At the MACE-MPA-0 (machine-learned potential) level, hexagonal ScHf$_3$Zr$_2$ (P$\bar{6}$2m, #189) shows a ΔE$_f$ of 0.0 eV atom⁻¹.

According to SevenNet-0+D3(BJ) (machine-learned potential), Ag4Au2TaNbS8 (P-4m2) (-3% biaxial strain in the (001) plane) has a strain energy E$_s$ of 7.056 meV atom⁻¹ and an avg. in-plane stress (+ = tension) of -1.518 GPa.

At the DFT-HSE06 level, monoclinic NiFBr (P2$_1$/m, #11) shows a largest local spin magnetic moment μ$_{spin}$ of 1.708 μ_B.

At the DFT-PBEsol level, orthorhombic BaMg$_3$O$_4$ (Cmmm, #65) shows a V/N of 12 Å^3/atom.

According to DFT-r2SCAN, orthorhombic VZn$_3$ (Cmcm, #63) has a V/N of 14 Å^3/atom. As measured, VZn3 (Pm-3m) has a volume of 14.24 Å³/atom (diffraction).

According to OFR2, SrZn2 (P4/nmm) has a calculated band gap of 0.0 eV.

According to DFT-r2SCAN, triclinic ordered Si$_{0.125}$Ge$_{0.875}$O$_2$ (P1, #1) has an avg. distance from Ge to its 4 NNs of 1.739 Å.

At the MACE-MPA-0 (machine-learned potential) level, orthorhombic Hf$_4$AuZn (Cmmm, #65) shows a ΔE$_f$ of -0.3 eV atom⁻¹.

According to DD-r2SCANH, zinc-blende lithium iodide has a calculated band gap of 6.8 eV. Measurements on LiI (NaCl structure, Fm-3m) find a band gap of 6.1 eV.

At the DFT-r2SCAN level, cubic Ti$_3$MgC (Pm$\bar{3}$m, #221) (using the Ti$_3$AlC cell parameters) shows a calculated band gap of 0.0 eV.

According to EAM (force field), cubic Mg$_2$AuCu (Fm$\bar{3}$m, #225) has a V/N of 18 Å^3/atom.

At the r2SCANh level, tetragonal CaCuTeF (P4/nmm, #129) shows a calculated direct gap E$_g$,dir of 2.884 eV.

At the HISS level, rhombohedral Nb$_4$Ru (R$\bar{3}$m, #166) shows a Debye temperature derived from elastic moduli of 367.9 K. Measurements on Nb0.8Ru0.2 (alloy, Im-3m) find a Debye temperature of 330 K.

At the HSEsol level, trigonal Ti$_2$SSe$_2$Te (P3m1, #156) shows a calculated band gap of 0.0 eV.

According to HSE12+SOC, ZrNi4Cu (F-43m) has an electronic DOS in a window of about ±0.2 eV centered on the Fermi energy of 0.359 states/eV per atom.

At the DFT-PBEsol level, tetragonal hafnium disulfide (HfS$_2$) (I4/m, #87) shows a lowest zone-center optical phonon frequency (negative if imaginary) of 48.35 cm-1, a direction-averaged lattice contribution to the thermal conductivity at 300 K of 3.591 W/m·K, a phonon thermal conductivity along the c-axis at 300 K of 6.447 W/m·K and a mean phonon thermal conductivity κ$_{ph}$ at 300 K, excluding phonon-isotope scattering of 3.603 W/m·K.